LDA gives B1 indium mononitride a volume per atom of 12.4 Å^3/atom. When InN (P63mc) is measured, the volume is 15.39 Å³/atom (diffraction).
PBE0 gives FePdAs2Se2 [P21] a calculated VBM–CBM gap of 1.65 eV.